First-principles data

| Formula | Space group | Case | Functional | Remark | Result | lab value |
|---|---|---|---|---|---|---|
| rock-salt BaS | Fm-3m | - | PBE | - | computed bandgap 2.35 eV | band gap 3.8 eV (rock salt) |
| NaTaN2 | R-3m | -1.6% biaxial strain in the (11-20) plane | PBEsol | - | directionally averaged hole effective mass (harmonic mean) 0.347 m_e; Voigt–Reuss–Hill shear modulus 111.9 GPa; polycrystalline Young's modulus (Hill) 272.6 GPa; strain-induced change in total energy 6.839 meV per atom; average of the two in-plane principal stresses (tension taken as positive) -5.794 GPa | - |
| MgZnSSe | No. 25 | +2.4% (010) biaxial strain | PBEsol | - | ν_VRH 0.320; polycrystalline longitudinal elastic wave velocity vl 4.805 km/s; isotropic aggregate VS 2.472 km/s; Debye temperature from elastic wave velocities 289.6 K | - |
| B2AsSb | No. 160 | +4.5% biaxial strain in (11-20), no Poisson relaxation | PBEsol | - | mean NN distance 2.175 angstrom; minimum first-shell distance around B 2.132 angstrom; longest B–neighbour distance in the first coordination sphere 2.377 angstrom | - |
| ZrOs | Pm-3m | - | PBE | - | V/N 17.6 Å³/atom | volume 17.37 Å³/atom (diffraction) |
| cubic disodium sulfide | - | - | PBEsol | - | V/N 23.0 Å³/atom | volume 23.39 Å³/atom (diffraction) |
| TiMo2 | No. 139 | - | EAM (force field) | - | Voigt–Reuss–Hill shear modulus 96.13 GPa; polycrystalline Young's modulus (Hill) 248.8 GPa; elastic tensor component C11 329.6 GPa; elastic tensor component C12 146.4 GPa; elastic tensor component C13 144.0 GPa; elastic tensor component C33 289.4 GPa | - |
| HfZr3N4 | I4/mmm | - | PBEsol | - | formation energy -1.92 eV per atom | - |
| InAl2NAs2 | No. 119 | +1% (001) biaxial strain | PBEsol | - | V/N 19.1 Å³/atom | - |
| CaZn2P2 | No. 164 | - | PBEsol | - | Voigt–Reuss–Hill shear modulus 48.58 GPa; polycrystalline Young's modulus (Hill) 119.8 GPa; elastic tensor component C11 161.2 GPa; elastic tensor component C12 41.96 GPa; elastic tensor component C13 36.21 GPa | - |
| PdAuGaSb | No. 156 | - | PBEsol | - | formation energy -0.30 eV per atom | - |
| LiPtGa2 | Fm-3m | - | PET-OMAD-S (machine-learned potential) | without LO-TO splitting | maximum zone-center phonon frequency (no LO-TO splitting) 345 cm⁻¹ | - |